Simulation summary

- B20 CoSi [P2_13]: DFT (r2SCAN) (remark: without LO-TO splitting) highest Γ-point phonon frequency 441 cm^-1 [experimental value: highest zone-centre phonon = 423.4 cm⁻¹ (B20 cubic, single crystal, 40 K, inelastic neutron scattering)]